Within GGA-PBEsol, CsHg (Pm-3m) is found to have a K_0 of 9 GPa.
Within r2SCAN meta-GGA, CoPt3 (Pm-3m) (+0.75% axial strain in the [110] direction) is found to have a ρ of 18.48 g/cm^3, a ⟨d_NN⟩ of 2.728 Å, a distance from cobalt to the closest atom in its first coordination shell of 2.728 Å, a maximum first-shell Co–neighbour separation r_max of 2.759 Å and an average Poisson strain of -0.306 %.
Within MS1, KScTe2 (R-3m) is found to have a reciprocal of the direction-averaged inverse hole effective mass of 0.335 m_e.
Within DFT-LDA, BaMgCu2P2 (P-3m1) (remark: doubtful: it includes the strain energy of another functional's geometry) is found to have a formation energy of -0.64 eV atom⁻¹.
C6Br6 (P21/c) was studied in HSE06+D3(BJ) (remark: doubtful), where its reciprocal of the direction-averaged inverse hole effective mass equals 1.497 m_e.
ZrTa2NiSi4 (Pmm2) (P = 3 GPa) was studied in HSE06 hybrid DFT (remark: doubtful), where its DOS within ~0.2 eV of E_F equals 0.306 states/eV per atom.
Within GGA-PBEsol, Ca2CuO3 (dicalcium cuprate) (Immm) (P = 5 GPa) is found to have a DOS within ~0.2 eV of E_F of 0.114 states/eV per atom.
Within HSE06+D3(BJ), C8H10N2 (P21/c) (P = 4 GPa) is found to have a calculated bandgap energy of 7.20 eV.
beta-oxygen (R-3m) (P = 1.5 GPa) was studied in TASK, where its maximum local spin moment equals 0.670 μ_B.
Na2TlAsO4 (I-42m) was studied in LAK, where its reciprocal of the direction-averaged inverse hole effective mass equals 1.212 m_e.
Within B3PW91, NaCdF3 (R3c) is found to have a volume per atom of 14.8 Å³/atom.
ScAgSe2 (P3m1) was studied in optB86b-vdW, where its calculated smallest valence-to-conduction band gap at the same k-point equals 1.310 eV.
Within HSE06 hybrid DFT, Mg2SiO4 (dimagnesium silicate) (P-3m1) (-0.8% equibiaxial strain in (0001)) is found to have a volume per atom of 10.3 Å³/atom. As measured, unstrained Mg2SiO4 (Pnma) has a volume of 10.36 Å³/atom (295 K, diffraction).
CuBC4N4 (copper(I) tetracyanoborate) (P-43m) was studied in v2-sregTM, where its calculated bandgap energy equals 3.26 eV.
Within r2SCAN meta-GGA, Sc4AgNi2Mg (R-3m) is found to have a K_0 of 87 GPa.
Ru2NiAl (Fm-3m) was studied in GGA-PBEsol, where its DOS within ~0.2 eV of E_F equals 1.134 states/eV per atom, its ⟨v_F⟩ equals 2.769 10⁵ m/s, its Hill shear modulus equals 104.2 GPa, its polycrystalline Young's modulus (Hill) equals 274.1 GPa, its elastic stiffness constant C11 equals 307.4 GPa and its elastic stiffness constant C12 equals 217.2 GPa.
GeAs2Te4 (R-3m) (+2% axial strain in the [11-20] direction) was studied in r2SCAN+rVV10, where its total energy per atom referenced to zero strain equals 2.630 meV per atom and its uniaxial normal stress (compression negative) equals 1.499 GPa.
Within MACE-MPA-0 (machine-learned potential), Ti6AlSnC2 (Fm-3m) is found to have a formation energy of -0.63 eV atom⁻¹.
Within CHGNet 0.3.0 (machine-learned potential), UNi2B2C (I4/mmm) (+2.25% axial strain in the [110] direction) is found to have a volume per atom of 10.7 Å³/atom.
TiNb2Pb (P42/mmc) was studied in HISS, where its magnetic moment per atom equals 0.33 μB per atom.
RhRu7 (Fm-3m) (at the lattice parameters of RhCo7) was studied in DFT-LDA, where its DOS within ~0.2 eV of E_F equals 0.679 states/eV per atom.
Within GGA-PBEsol, a sheet of SnS2 (-2.4% biaxial strain in its plane) is found to have a reciprocal of the direction-averaged inverse hole effective mass of 0.429 m_e, a total energy per atom referenced to zero strain of 13.96 meV per atom and a mean in-plane 2D stress (positive = tensile) of -2.507 N/m.
Within HISS, C10H6B2F4N4 (C2/m) (remark: doubtful) is found to have a reciprocal of the direction-averaged inverse hole effective mass of 2.216 m_e.
Pd5PbSb (P4/mmm) was studied in WC, where its DOS within ~0.2 eV of E_F equals 0.453 states/eV per atom.